DFT results

According to optB88-vdW, Cs2SnCl3I3 (space group R3m) has a calculated band gap Eg of 0.7 eV. According to WC, LaAlZrO5 (space group Amm2) (at 6 gigapascals) has a calculated band gap Eg of 3.6 eV. According to SCAN, GaIn4P4As (space group R3m) has a calculated band gap Eg of 0.4 eV. When BaTiO3 (P4mm) is measured, the band gap is 3.3 eV (n-type). According to HSE, tetragonal BaTiO3 (space group P4mm) has a calculated band gap Eg of 3.2 eV. At the PBE0@PBE level, Mg3CdZn2O6 (space group Cm) ((001) biaxial strain, ε = +1%) shows a calculated band gap Eg of 3.6 eV. Experimentally, unstrained Ti (P63/mmc) has a band gap of 0 eV (a metal, no gap). At the GGA-PBE level, hcp Ti ((0001) biaxial strain, ε = +1.5%) shows a calculated band gap Eg of 0.0 eV. According to DFT-LDA, sinoite (Si2N2O) (-3% biaxial (001) strain at constant perpendicular cell length) has a calculated band gap Eg of 5.5 eV. At the PBE0 level, BaCaHf2O6 (space group Fm-3m) shows a calculated band gap Eg of 6.1 eV. According to GGA-PBE, PtNiCu6 (space group P4/mmm) ((001) biaxial strain, ε = +1.5%) has a calculated band gap Eg of 0.0 eV. According to B3LYP, Zr2TiGeO8 (space group Cm) has a calculated band gap Eg of 5.0 eV. At the RPBE level, V6FeAu (space group Pm-3) shows a calculated band gap Eg of 0.0 eV. According to HSE, GeSi11 (space group P3m1) has a calculated band gap Eg of 1.1 eV. In the lab, unstrained PtCoO2 (delafossite 3R, R-3m) shows a band gap of 0 eV (metallic, no gap). At the GGA-PBEsol level, PtCoO2 (space group R-3m) (+0.75% biaxial strain in the (11-20) plane) shows a calculated band gap Eg of 0.0 eV. According to HSE06@PBE, MgPbO2 (space group P4mm) has a calculated band gap Eg of 2.7 eV. At the r²SCAN level, a two-dimensional structure of CdSnCl4 shows a calculated band gap Eg of 3.4 eV. According to PBE0@PBE, KMgAs (space group P4/nmm) has a calculated band gap Eg of 2.6 eV. At the GGA-PBEsol level, B2 ZrPd (space group Pm-3m) shows a calculated band gap Eg of 0.0 eV. According to r²SCAN, Na6AsPO8 (space group P23) has a calculated band gap Eg of 4.1 eV. According to GGA-PBEsol, NiFe (space group Fmmm) has a calculated band gap Eg of 0.0 eV. According to LDA+SOC, Al3N2As (space group P3m1) (on the lattice of Al3N2P) has a calculated band gap Eg of 0.0 eV. Measurements on unstrained SrTiO3 (perovskite, Pm-3m) find a band gap of 3.25 eV (indirect). According to GW (G₀W₀@PBE), cubic SrTiO3 (uniaxial strain ε = +1% along [110]) has a calculated band gap Eg of 3.3 eV. According to GGA-PBE, MgZr2TiBi2 (space group Immm) ((001) biaxial strain, ε = -1%) has a calculated band gap Eg of 0.0 eV. According to PBE+D3(BJ), PrBiTe2Cl2 (space group P4mm) (+1% uniaxial strain along [110], other dimensions held) (remark: doubtful: the cells may be in different spin or electronic states, so their differences needn't come from the stated change) has a calculated band gap Eg of 0.0 eV. In the lab, GaAlO3 (alloy, R-3c) shows a band gap of 6.45 eV (film, XPS energy-loss onset). According to PBE0@PBE, GaAlO3 (space group R3c) (-0.75% biaxial strain in the (10-10) plane) has a calculated band gap Eg of 6.5 eV.